[hybrid DFT (HSE06)] ordered Cd0.75Zn0.25O (Pmn2_1): calculated Eg^dir = 1.30 eV, bandgap calculated with spin–orbit coupling (SOC) = 1.29 eV, calculated min. direct gap (incl. SOC) = 1.29 eV; vs experiment: Cd0.75Zn0.25O (alloy, Fm-3m): optical gap 2.8 eV
[r²SCAN+rVV10] RaBiO2Br (Cmcm): average partial charge on radium by Bader partitioning = 1.62 e, average partial charge on bismuth by Bader partitioning = 1.78 e, average partial charge on oxygen by Bader partitioning = -1.29 e, average partial charge on bromine by Bader partitioning = -0.81 e
[DFT (r2SCAN)] Ca2LaAg6 (P6/mmm): imaginary dielectric function ε2 (interband only) at 0.5 eV = 83, imaginary dielectric function ε2 (interband only) at 0.75 eV = 28, imaginary dielectric function ε2 (interband only) at 1 eV = 23, imaginary dielectric function ε2 (interband only) at 1.25 eV = 18, imaginary dielectric function ε2 (interband only) at 1.5 eV = 18, imaginary dielectric function ε2 (interband only) at 2 eV = 9.7
[r²SCAN+rVV10] CsKSnI4 (I4mm): cesium 5p occupation number per atom = 6.0, normalized first moment of the occupied Cs 5p projected density of states about the VBM = -8.96 eV, potassium 3p occupation number per atom = 6.0, normalized first moment of the occupied K 3p projected density of states about the VBM = -14.81 eV, tin 5s occupation number per atom = 1.9, normalized first moment of the occupied Sn 5s projected density of states about the VBM = -6.15 eV
[r²SCAN+rVV10] KPbSbBr6 (P-31c): V/N = 36.8 Å3/atom
[DFT (r2SCAN)] La2WN4 (Fddd): average atomic basin volume of lanthanum from Bader analysis = 20.2 Å³, average atomic basin volume of tungsten from Bader analysis = 12.5 Å³, average atomic basin volume of nitrogen from Bader analysis = 16.6 Å³
[r²SCAN+U] ordered Mg0.5Zn0.5MnO3 (R3): average partial charge on magnesium by Bader partitioning = 1.76 e, average partial charge on zinc by Bader partitioning = 1.38 e, average partial charge on manganese by Bader partitioning = 2.01 e, average partial charge on oxygen by Bader partitioning = -1.20 e
[r²SCAN+rVV10] Nb3SeI4Cl3 (P3m1): chlorine 3p occupation number per atom = 5.2, normalized first moment of the occupied Cl 3p projected density of states about the VBM = -4.71 eV
[DFT (r2SCAN)] Li5Ni3Sn2O10 (P-1), recoil-free γ-ray resonance absorption by tin-119: isomer shift at Sn nuclei (CaSnO3 or SnO2 standard) = 0.26 mm/s, Mössbauer quadrupole splitting of tin = 0.52 mm/s, zz component of the Sn electric-field-gradient tensor in its principal axis system = -5.47 ×10²¹ V/m², tin electric field gradient (EFG) asymmetry parameter = 0.95
[r²SCAN+U+rVV10] FrMoBr6 (C2/c): net magnetization = 0.12 μ_B/atom
[DFT (r2SCAN)] Lu2O2Se (P6_3/mmc): hole effective mass in the ab plane = 0.64 m_0, effective hole mass along the crystallographic c axis = 4.8 m_0
[DFT (r2SCAN)] Sc4Mg5Ni2 (P2/m) (remark: metallic, and in good metals electrons carry most of the heat): bulk/shear modulus ratio = 2.47, compressional wave velocity = 5.17 km/s, sound velocity vT (shear mode) = 2.65 km/s, average sound velocity = 2.97 km/s, Debye temperature = 320 K, minimum lattice thermal conductivity κ_min = 0.76 W/m·K
[DFT (r2SCAN)] FeCo2 (P-3m1): plasma frequency ωp = 7.18 eV, root-mean-square Fermi velocity = 5.29 ×10⁵ m/s, interconnect figure of merit ρλ = 7.02 ×10⁻¹⁶ Ω m², minimum plasma frequency = 7.17 eV, maximum Drude plasma frequency = 7.20 eV, electrical resistivity times electron mean free path (ρ·λ) for transport along the best axis = 6.94 ×10⁻¹⁶ Ω m²
[DFT (r2SCAN)] Cu6Ga2Al (C2/m): L* = 86, a* (CIELAB colour) = 0.00, CIELAB yellow-blue coordinate b* = 6, C*ab = 6
[r²SCAN+U] MgNiMnO(PO4)2 (Pnma): convex hull distance ΔE_hull = 55 meV atom⁻¹, theoretical density = 3.76 g/cm³
[r²SCAN+rVV10] ordered RbSbTe1.5S0.5 (P1): zz component of the S electric-field-gradient tensor in its principal axis system = 14.3 ×10²¹ V/m², sulfur electric field gradient (EFG) asymmetry parameter = 0.46, S quadrupolar coupling magnitude = 23.9 MHz, highest S NQR frequency = 12.4 MHz
[DFT (r2SCAN)] ScAm2NbO6 (P2_1/c): magnitude of ms(Am) with SOC = 5.78 μ_B
[r²SCAN+rVV10] CsErNb6Br18 (P-31c): V/N = 28.3 Å3/atom
[r²SCAN+rVV10] C18H15BrF3NO (P1): carbon 2p occupation number per atom = 2.7, normalized first moment of the occupied C 2p projected density of states about the VBM = -4.86 eV, hydrogen 1s occupation number per atom = 0.7, normalized first moment of the occupied H 1s projected density of states about the VBM = -5.74 eV, oxygen 2p occupation number per atom = 4.7, normalized first moment of the occupied O 2p projected density of states about the VBM = -3.26 eV
[DFT (r2SCAN)] AgAu6Zn2 (C2/m): elastic tensor component C44 = 36.5 GPa, elastic tensor component C55 = 23.3 GPa, elastic tensor component C66 = 22.1 GPa, elastic tensor component C15 = 18.6 GPa, elastic tensor component C25 = 11.8 GPa, elastic tensor component C35 = -19.4 GPa
[DFT (r2SCAN)] La2MgZrO6 (R-3): CBM effective mass = 3.30 m_0
[DFT (r2SCAN)] RhSnSb (P2_1/c): V/N = 21.7 Å3/atom
[DFT (r2SCAN)] Y2In3Si2 (C2/m): absorption cross section per unit volume of a small sphere in water from 400 to 700 nm = 12 μm²/μm³, absorption cross section per unit volume of a small sphere in water from 700 to 1350 nm = 3.9 μm²/μm³
[DFT (r2SCAN)] Co4NiPt5 (P4/mmm): elastic tensor component C11 = 448 GPa, elastic tensor component C12 = 88.9 GPa, elastic tensor component C13 = 165 GPa, elastic tensor component C33 = 316 GPa, elastic tensor component C44 = 122 GPa, elastic tensor component C66 = 40.7 GPa
[DFT (r2SCAN)] Nb3GaN (Cmcm): resistivity–mean free path product along the worst axis = 21.9 ×10⁻¹⁶ Ω m²
[DFT (r2SCAN)] BaAu3Ge (P4/nmm): enthalpy of formation = -0.58 eV atom⁻¹
[DFT (r2SCAN)] K2Na3Pb (R-3m): plasma frequency ωp = 2.97 eV, root-mean-square Fermi velocity = 5.95 ×10⁵ m/s, interconnect figure of merit ρλ = 34.3 ×10⁻¹⁶ Ω m², minimum plasma frequency = 2.15 eV, maximum Drude plasma frequency = 4.15 eV, electrical resistivity times electron mean free path (ρ·λ) for transport along the best axis = 18.4 ×10⁻¹⁶ Ω m²
[r²SCAN+rVV10] RbCuSbCl5 (C2/c), 121Sb Mössbauer spectrum: Sb Mössbauer isomer shift with respect to InSb = -10.34 mm/s, nuclear quadrupole coupling constant of antimony = -3.32 mm/s, zz component of the Sb electric-field-gradient tensor in its principal axis system = 7.58 ×10²¹ V/m², antimony electric field gradient (EFG) asymmetry parameter = 0.24
[DFT (r2SCAN)] La2Cu3Au2 (C2/m): elastic tensor component C46 = 8.3 GPa
[r²SCAN+rVV10] C14H17NO (P-1): shortest H–O distance = 0.99 Å, shortest C–H distance = 1.08 Å, shortest C–N distance = 1.29 Å, minimum C–C interatomic distance = 1.35 Å
[r²SCAN+rVV10] AgMg2GeSe4 (I-42m): G-modulus = 8.1 GPa, Young's modulus (Y) = 23.1 GPa, negative ratio of transverse to axial strain = 0.42, theoretical density = 4.30 g/cm³, B = 48.9 GPa, universal anisotropic index = 0.31
[r²SCAN+U] Ag2Mn3O8 (C2/m): elastic tensor component C44 = 55.4 GPa, elastic tensor component C55 = 47.1 GPa, elastic tensor component C66 = 25.2 GPa, elastic tensor component C15 = -6.0 GPa, elastic tensor component C25 = -9.1 GPa, elastic tensor component C35 = -29.3 GPa